Calculated properties

BaSb<sub>2</sub>Te<sub>4</sub>, freestanding sheet
functional: hybrid DFT (HSE06)
calculated E<sub>g</sub>: 1.27 eV

GaAl7As8 [P-4m2], +2% biaxial strain in the (001) plane
functional: DFT (PBEsol)
remark: without LO-TO splitting
highest-frequency Γ mode without LO–TO splitting: 372 cm⁻¹

NiCo<sub>2</sub>Ru<sub>2</sub> [#160]
functional: DFT-LDA
remark: doubtful: it includes the strain energy of another functional's geometry
E<sub>f</sub>: 0.18 eV/atom

GeSi<sub>2</sub> [#164], ε_[1-100] = -2.4%, uniaxial
functional: HSE06@PBE
calculated E<sub>g</sub>: 0.79 eV

SiSn [R-3m]
functional: DFT (PBEsol)
remark: without LO-TO splitting
highest-frequency Γ mode without LO–TO splitting: 446 cm⁻¹

Ba2ZrTiO6 [P4/mmm], +2.4% uniaxial strain along [110]
functional: DFT (PBE)
average transverse strain: -0.539 %

Bi<sub>2</sub>Mn<sub>2</sub>Ba<sub>2</sub>O [#194]
functional: DFT (PBEsol)
remark: not the ground state
cell volume per atom: 27.5 A^3/atom
experiment: volume 28.68 Å³/atom (diffraction)

Nb6AsP5 [Imm2], +1.6% uniaxial strain along [010]
functional: DFT (PBEsol)
largest Nb–ligand distance in the first coordination shell: 2.589 Å
average transverse strain: -0.513 %